Simulation summary

compound & space group & system & theory & remark & result & expt. \\
\hline
zirconium tin oxide (Zr3SnO) & Pm-3m & - & DFT (PBEsol) & without LO-TO splitting & top zone-centre optical mode 473 cm⁻¹ & - \\
1T-HfSe2 & P-3m1 & under +4.5% shear between [1-100] and [0001] & rVV10 & without LO-TO splitting & top zone-centre optical mode 206 cm⁻¹ & - \\
Al4AsS3 & I4/mmm & - & DFT (PBEsol) & - & N(E) within ~0.4 eV of E_F 0.315 states/eV per atom; Voigt–Reuss–Hill shear modulus 37.31 GPa; Young's modulus E in the Hill approximation 97.72 GPa; C11 165.9 GPa; C12 44.07 GPa; C13 45.82 GPa & - \\
ordered Hf2In0.5Ga0.5 & C2/m & lattice fixed to that of Ti4InGa & r2SCAN meta-GGA & doubtful: it relaxed to a cell whose proportions differ from the given one's by over 8% & lowest Γ-point phonon frequency excluding acoustic modes (imaginary reported as negative) 51.31 cm⁻¹ & - \\
sodium indium chloride (NaInCl4) & I-4 & - & QSGW & - & computed minimum direct energy gap 7.837 eV & - \\
Nb5Ga intermetallic & P2/m & - & HISS & - & N(E) within ~0.2 eV of E_F 0.720 states/eV per atom & - \\
AuNCO & Cmcm & on the lattice of AgNCO & r²SCAN+D3(BJ) & - & lowest Γ-point phonon frequency excluding acoustic modes (imaginary reported as negative) 48.93 cm⁻¹ & - \\
Sc3In2AgSe8 & R3m & - & r2SCAN meta-GGA & - & lowest Γ-point phonon frequency excluding acoustic modes (imaginary reported as negative) 46.68 cm⁻¹ & - \\
In2NAs & P3m1 & ε_biax = -1.5% in the (10-10) plane & PET-MAD-S 1.6 (machine-learned potential) & - & V/N 21.1 Å3/atom & - \\
GaAl2Bi3 intermetallic & Pmn2_1 & lattice fixed to that of GaAl2Sb3 & HSE06 hybrid DFT & - & computed band gap 0.37 eV & - \\
cesium rubidium palladium hydride (CsRbPdH4) & Pmmm & - & r2SCAN meta-GGA & doubtful & directionally averaged hole effective mass (harmonic mean) 0.967 mₑ & - \\
K4PdPtS4 & Cm & - & N12 & - & mixing enthalpy with respect to Cmc21 K2PdS2 and Cmc21 K2PtS2 0.014 meV per atom & - \\
Ag2MgGeS2Te2 & Fmm2 & - & r2SCAN meta-GGA & - & lowest Γ-point phonon frequency excluding acoustic modes (imaginary reported as negative) 37.18 cm⁻¹ & - \\
Sb2SnSe5 & P1 & - & r²SCAN+D3(BJ) & doubtful & directionally averaged hole effective mass (harmonic mean) 1.095 mₑ & - \\
B33 HfNi & Cmcm & - & WC & - & N(E) within ~0.2 eV of E_F 0.638 states/eV per atom; Fermi velocity averaged over the Fermi surface 3.334 10⁵ m/s & - \\
FePt2In intermetallic & P4/mmm & - & r2SCAN meta-GGA & not the ground state & lowest Γ-point phonon frequency excluding acoustic modes (imaginary reported as negative) 66.42 cm⁻¹ & - \\
BaGaBO3F2 & P6_3/m & lattice fixed to that of BaAlBO3F2 & rev-vdW-DF2 & - & computed minimum direct energy gap 5.737 eV & - \\
AgCd2GaS4 & I-42m & - & DFT (PBEsol) & doubtful & orientationally averaged electronic relative permittivity ε_r,∞ 6.942; direction-averaged n(0) 2.635 & - \\
MgPb2S2Se & Immm & - & mBEEF & - & effective mass of electrons 0.27 mₑ & - \\
CaZrPd2 & P4/mmm & - & AM05 & - & V/N 20.1 Å3/atom & - \\
Ga4AlBP6 & P3m1 & - & GFN1-xTB (tight binding) & without LO-TO splitting & top zone-centre optical mode 644 cm⁻¹ & - \\
ordered Cd0.25Zn0.75O & R-3m & lattice fixed to that of MgZn3O4 & LMBJ & - & computed band gap 2.48 eV & Cd0.25Zn0.75O (alloy, P63mc): band gap 2.46 eV (film, near-band-edge luminescence) \\
CsTaOI3Br & P1 & - & r²SCAN+D3(BJ) & - & computed band gap 1.36 eV & - \\
indium bismuth phosphide (In4Bi3P) & P-43m & - & DFT (PBEsol) & - & S-wave velocity of the polycrystalline material 1.502 km/s; elastic-constant Debye temperature T_D 154.3 K & - \\